DFT results

RbNaPb2As2 (P3m1, no. 156), for T = 300 K by r²SCAN+rVV10 => lattice thermal conductivity along the a axis 1.7 W/m·K, lattice thermal conductivity along [010] 1.7 W/m·K, κL along c 0.77 W/m·K
Zn2CrN3 (Cmc21), at 600 K by DFT (r2SCAN) => lattice thermal conductivity along the a axis 10 W/m·K, lattice thermal conductivity along [010] 10 W/m·K, κL along c 11 W/m·K
Nb2Ir2GaSb (I-42d, no. 122), for T = 300 K by DFT (r2SCAN) => lattice thermal conductivity 19 W/m·K, monoisotopic lattice thermal conductivity 19 W/m·K, phonon thermal conductivity for a grain size of 100 nm 9.6 W/m·K, phonon thermal diffusivity Dph 9.0 mm²/s, constant-volume heat capacity 2.06 MJ/(m³ K), heat-capacity-weighted anharmonic linewidth (% of frequency) 0.30
RuSbO4 (I41md, no. 109), for T = 300 K by DFT (r2SCAN) => lattice thermal conductivity along the a axis 36 W/m·K, lattice thermal conductivity along [010] 36 W/m·K, κL along c 53 W/m·K
Ta2RuPtSn2 (I-42d, no. 122), for T = 300 K by DFT (r2SCAN) => lattice thermal conductivity 12 W/m·K, monoisotopic lattice thermal conductivity 12 W/m·K, phonon thermal conductivity for a grain size of 100 nm 6.3 W/m·K, phonon thermal diffusivity Dph 6.1 mm²/s, constant-volume heat capacity 1.98 MJ/(m³ K), heat-capacity-weighted anharmonic linewidth (% of frequency) 0.47
Zn2Sn2AsP3 (C2, no. 5), for T = 300 K by DFT (r2SCAN) => lattice thermal conductivity along the a axis 26 W/m·K, lattice thermal conductivity along [010] 24 W/m·K, κL along c 26 W/m·K; vs expt.: ZnSnP1.5As0.5 (alloy, I-42d): thermal conductivity 2.2 W/(m K) (300 K, flash thermal diffusivity)
NiCrTiS4 (Imma, no. 74), for T = 600 K by DFT (r2SCAN) (remark: metallic, and in good metals electrons carry most of the heat; the lattice part leaves out scattering by electrons, so may be too high) => lattice thermal conductivity 3.1 W/m·K, monoisotopic lattice thermal conductivity 3.1 W/m·K, phonon thermal conductivity for a grain size of 100 nm 2.2 W/m·K, phonon thermal diffusivity Dph 1.3 mm²/s, constant-volume heat capacity 2.35 MJ/(m³ K), heat-capacity-weighted anharmonic linewidth (% of frequency) 4.9
Nd2O2S (P-3m1, no. 164), for T = 600 K by DFT (r2SCAN) => lattice thermal conductivity along the a axis 7.3 W/m·K, lattice thermal conductivity along [010] 7.3 W/m·K, κL along c 5.1 W/m·K